With DFT (PBEsol), we obtain for AlTlFr₂F₆(110) surface (Fm3̄m, no. 225) (12.9-Å-thick slab) an EA of 2.02 eV. Calculations on Y10Ga3Bi3 (P-62m) with HSE06 hybrid DFT yield a DOS within ~0.4 eV of E_F of 0.482 states/eV per atom. Calculations on selenium substituting for carbon (SeC) in GaMo₂C MAX phase (P6₃/mmc, no. 194) (1 out of 8) with r2SCAN meta-GGA yield a DOS within ~0.4 eV of E_F of 0.514 states/eV per atom. With r²SCAN+rVV10, we obtain for Se substituting for F in LaSF (P-6m2) (1 in 18) a substitution energy of 7.50 eV. Calculations on ScIn2N3 (Immm) with DFT (PBEsol) yield a formation enthalpy of -0.53 eV atom⁻¹. Calculations on Au3Sn3BiSb2 (P1) with DFT (PBEsol) yield a formation enthalpy of -0.06 eV atom⁻¹. Calculations on neutral tin on the silicon site (SnSi) in ordered Si₀.₅Sn₀.₅ (Fmmm, no. 69) (48-atom supercell) with HSE06 hybrid DFT yield a DOS within ~0.4 eV of E_F of 0.051 states/eV per atom. Calculations on neutral tellurium on the selenium site (TeSe) (site 4 of 7) in MoW₃Se₇Te (Pm, no. 6) (24-site supercell, all Δμ = 0 relative to the elemental phases) with optB88-vdW (remark: doubtful: it includes the strain energy of another functional's geometry) yield an energy of formation of 1.05 eV. Calculations on yttrium substituting for calcium (Y_Ca) in VMgCaO₄F (C2/c, no. 15) (1 out of 4) with r2SCAN meta-GGA yield a total spin magnetic moment of the cell of 1 μ_B and a largest on-site spin moment of 0.742 μ_B. With SevenNet-l3i5 (machine-learned potential), we obtain for gallium substituting for indium (GaIn) in InPd₇ (Fm3̄m, no. 225) (1 out of 4) a substitution energy of -0.18 eV. Calculations on AlN(110) surface (P4₂/mnm, no. 136) (13.1-Å-thick slab) with DFT-LDA yield a calculated lowest direct band-gap energy E_dir of 2.548 eV. In the lab, AlN (F-43m) shows a smallest direct gap of 5.93 eV (film, spectroscopic ellipsometry). With v2-sregTM, we obtain for Pd₅TiSi (P4/mmm, no. 123) a DOS within ~0.4 eV of E_F of 0.559 states/eV per atom.